B2CS in R3m, under 3 GPa by PBEsol → lowest zone-centre optic mode frequency (negative when imaginary) 279.9 1/cm
AuAlF4 in Cmmm by PBE+D3 (remark: doubtful: it includes the strain energy of another functional's geometry) → E_f -2.33 eV per atom
FeNbO4 in Cmmm by PBEsol (remark: not the ground state) → ρ 5.345 g/cm³, avg. NN distance r_NN 1.981 angstrom, cell length a 6.523 angstrom, b 6.703 angstrom, unit-cell edge length c 3.023 angstrom, average nearest-neighbor distance at the 6-coordinate Fe site 2.010 angstrom
Ge7Si3 in R3m, biaxially strained by +1.6% in the (10-10) plane, cell otherwise fixed by PBE → avg. NN distance r_NN 2.454 angstrom, distance from silicon to the closest atom in its first coordination shell 2.392 angstrom, largest Si–ligand distance in the first coordination shell 2.478 angstrom
AgCrP2Se6, sheet, +1.2% uniaxial strain in its plane, at right angles to a shortest lattice vector by PBEsol → electron affinity (EA) 4.49 eV
Mg2Sn2S3Se in Pm by MACE-MPA-0 (machine-learned potential) → lowest zone-centre optic mode frequency (negative when imaginary) 43.90 1/cm
HfTi4Se10 in P-3m1, at 3 GPa by r²SCAN+rVV10 → average DOS within approximately ±0.4 eV of the Fermi level 0.236 states/eV per atom
SbAlP2 in P-4m2 by MACE-MPA-0 (machine-learned potential) (remark: without LO-TO splitting) → highest-frequency Γ mode without LO–TO splitting 342 1/cm
CuTe2I in P21/c by PBE+D3(BJ) (remark: doubtful: it relaxed to a cell whose proportions differ from the given one's by over 8%) → mean atomic volume 29.4 Å³ per atom [expt.: volume 30.99 Å³/atom (diffraction)]
MnFe7 in P2/m by r2SCAN (remark: doubtful: it includes the strain energy of another functional's geometry) → E_f 0.09 eV per atom
CuBiO3 in R-3c by SevenNet-0 (machine-learned potential) → mean atomic volume 14.2 Å³ per atom
HfV3N4 in Pm-3m by PBEsol → ρ 8.607 g/cm³, avg. NN distance r_NN 2.106 angstrom, cell length a 4.212 angstrom, average nearest-neighbor distance at the 6-coordinate V site 2.106 angstrom
PbGe2C in P3m1, under 6 GPa by r²SCAN+rVV10 → cell length a 3.167 angstrom, unit-cell edge length c 8.268 angstrom, ρ 8.425 g/cm³, avg. NN distance r_NN 2.190 angstrom, distance from lead to the closest atom in its first coordination shell 2.411 angstrom, largest Pb–ligand distance in the first coordination shell 2.411 angstrom
MoRe2O9 in P4/mmm, biaxially strained by +2% in the (100) plane, cell otherwise fixed by PBEsol → average in-plane normal stress (+ tensile, − compressive) 11.93 GPa
Mo2Ru2CP3 in P3m1 by r2SCAN → average DOS within approximately ±0.2 eV of the Fermi level 0.601 states/eV per atom
Sc2GeSiO7 in Cm, -1.6% (001) biaxial strain by r²SCAN+rVV10 → electron effective mass 2.30 m_e